{"formula": "α-cristobalite SiO2", "sg": "P43212, No. 96", "case": "(001) slab, t_film = 7.1 Å", "xc": "HSE06@PBE", "ionisation energy [eV]": 9.50, "lab value": "SiO2 (amorphous): ionisation energy = 9.4 eV"}
{"formula": "HfZrTi2O8", "sg": "C222", "xc": "PBE", "average volume per atom [Å^3/atom]": 13.0}
{"formula": "MoAl12", "sg": "Im-3", "case": "(001) surface, 11.3 Å film", "xc": "LDA", "workfunction [eV]": 4.00}
{"formula": "Al6WTi", "sg": "C2/m, No. 12", "case": "neutral V_Al (next to 8 Al, 3 Ti and 1 W), 24 atoms per supercell, pure elements as reference", "xc": "SCAN", "remark": "doubtful: it includes the strain energy of another functional's geometry", "formation energy [eV]": 2.29}
{"formula": "Al2Y", "sg": "I41/amd, No. 141", "xc": "PBEsol", "remark": "doubtful", "electronic DOS in a window of about ±0.4 eV centered on the Fermi energy [states/eV per atom]": 0.525}
{"formula": "CrPtSe4", "case": "sheet", "xc": "PBE", "remark": "doubtful", "electronic DOS in a window of about ±0.4 eV centered on the Fermi energy [states/eV per atom]": 0.523, "spin polarisation of the electronic states near the Fermi level [%]": 52.54}
{"formula": "SiGeO4", "sg": "Cmmm, No. 65", "xc": "optB88-vdW", "average volume per atom [Å^3/atom]": 8.8}
{"formula": "Lu2YBi3O9", "sg": "P31m, No. 157", "xc": "SevenNet-0 (machine-learned potential)", "average volume per atom [Å^3/atom]": 14.4}
{"formula": "D019 Co3W", "sg": "P63/mmc, No. 194", "xc": "PBE", "electronic DOS in a window of about ±0.2 eV centered on the Fermi energy [states/eV per atom]": 0.660, "spin polarisation of the electronic states near the Fermi level [%]": -20.02, "largest on-site spin moment [Bohr magnetons]": 0.368}
{"formula": "BPC2", "sg": "P2221, No. 17", "case": "(110) slab, t_film = 8.6 Å", "xc": "vdW-DF-cx", "electron affinity (EA) [eV]": 4.76}
{"formula": "chalcopyrite AlAgS2", "case": "(110) slab, t_film = 9.9 Å", "xc": "HSE06", "calculated Eg [eV]": 3.14, "lab value": "bulk AlAgS2 (I-42d): band gap = 3.13 eV (single crystal, room-temperature gap)"}
{"formula": "BaO2", "sg": "Pnma, No. 62", "case": "neutral V_O (site 2 of 2), supercell size: 24 atoms", "xc": "HSE06+D3(BJ)", "calculated widest band gap in the vicinity of the Fermi level [eV]": 4.982, "calculated energy of the lowest unoccupied state relative to the highest occupied state [eV]": 4.982}
{"formula": "cubic NbC", "case": "(001) slab, t_film = 11.2 Å", "xc": "PBE", "surface energy [J/m^2]": 1.43, "lab value": "NbC (Fm-3m): mean surface energy = 2.35 J/m²"}
{"formula": "Si2GeC", "sg": "P63mc, No. 186", "case": "N_C, substituted fraction x = 1/8", "xc": "LDA", "remark": "doubtful: it includes the strain energy of another functional's geometry", "energy of substitution [eV]": -0.55}
{"formula": "GaS", "sg": "P-6m2, No. 187", "case": "freestanding sheet, N = 4 layers", "xc": "PBE+D3(BJ)", "ionisation energy [eV]": 5.67, "lab value": "GaS (P63/mmc): ionisation energy = 6.5 eV (ultraviolet photoemission in ultrahigh vacuum)"}
{"formula": "InGa3Sb4", "sg": "P-43m", "xc": "PET-OMat-S (machine-learned potential)", "heat of formation [eV per atom]": -0.12}
{"formula": "γ-P3N5", "case": "(100) slab, t_film = 3.9 Å", "xc": "HSE06", "calculated Eg [eV]": 0.53, "lab value": "P3N5 (amorphous): optical gap = 5.1 eV (film, approximate value)"}
{"formula": "HfCoNiSi2", "sg": "C2/m", "case": "neutral Hf vacancy, 30-atom cell, from the pure elements", "xc": "SevenNet-0 (machine-learned potential)", "formation energy [eV]": 3.36}
{"formula": "NiCoGeSi", "sg": "Pmn21, No. 31", "case": "(010) slab, t_film = 16.0 Å", "xc": "MACE-MPA-0 (machine-learned potential)", "surface energy [J/m^2]": 1.68}
{"formula": "alpha-W", "case": "(110) slab, t_film = 4.5 Å", "xc": "PBE", "workfunction [eV]": 4.55, "lab value": "work function = 5.3 eV (single crystal, (110) face, approximate consensus of macroscopic specimens)"}
{"formula": "Ga2AlP2Sb", "sg": "Imm2", "case": "neutral P interstitial, under -2.25% of biaxial strain in the (001) plane ({001} on the underlying tetragonal axes), 30-atom cell, from the pure elements", "xc": "PBE", "remark": "doubtful: it includes the strain energy of another functional's geometry", "formation energy [eV]": 2.67}
{"formula": "Al3PAs2", "sg": "P3m1", "case": "(11-20) surface, 4.0 Å film", "xc": "r²SCAN", "remark": "doubtful: it includes the strain energy of another functional's geometry", "surface energy [J/m^2]": 0.72}
{"formula": "AlGaPSb", "sg": "P3m1, No. 156", "case": "(11-20) slab, t_film = 6.1 Å", "xc": "r²SCAN", "ionisation energy [eV]": 5.25}
{"formula": "In2B", "sg": "Pnnm, No. 58", "xc": "PET-OMat-S (machine-learned potential)", "heat of formation [eV per atom]": 0.61}
{"formula": "cubic BAs", "sg": "F-43m", "case": "neutral B vacancy, 54-atom cell", "xc": "PBE", "calculated widest band gap in the vicinity of the Fermi level [eV]": 0.687, "calculated energy of the lowest unoccupied state relative to the highest occupied state [eV]": 0.000, "lab value": "undoped BAs (cubic (zinc blende), F-43m): band gap = 1.82 eV (single crystal, 300 K, UV-visible absorption)"}
{"formula": "SnCd2Se3", "sg": "P-3m1, No. 164", "case": "neutral Sn_i, 24 atoms per supercell, pure elements as reference", "xc": "PET-OMat-S (machine-learned potential)", "formation energy [eV]": 1.93}
{"formula": "NbSi3C4", "sg": "P3m1", "case": "neutral C vacancy (site 2 of 4), 32-atom cell, from the pure elements", "xc": "SevenNet-l3i5 (machine-learned potential)", "formation energy [eV]": 2.81}
{"formula": "alpha-Si3N4", "case": "Ga_Si (site 1 of 2), substituted fraction x = 1/12", "xc": "PBE", "remark": "doubtful", "total magnetic moment per cell [Bohr magnetons]": 0.500, "largest on-site spin moment [Bohr magnetons]": 0.102}
{"formula": "Na2BrCl", "sg": "P4/mmm, No. 123", "xc": "PBEsol", "ρ [g/cm³]": 2.768, "mean NN distance [Å]": 2.891, "Cl–neighbour distance averaged over the 6 closest atoms [Å]": 2.892, "Br–neighbour distance averaged over the 6 closest atoms [Å]": 2.892}
{"formula": "NbTa2C3", "sg": "P-3m1, No. 164", "xc": "PET-OMat-S (machine-learned potential)", "average volume per atom [Å^3/atom]": 11.3}
{"formula": "GaIn2NAs2", "sg": "Imm2, No. 44", "xc": "PBE", "calculated Eg [eV]": 0.00}
{"formula": "BiSbBr6", "sg": "C2, No. 5", "xc": "revPBE+D3(BJ)", "me* [m_e]": 0.65}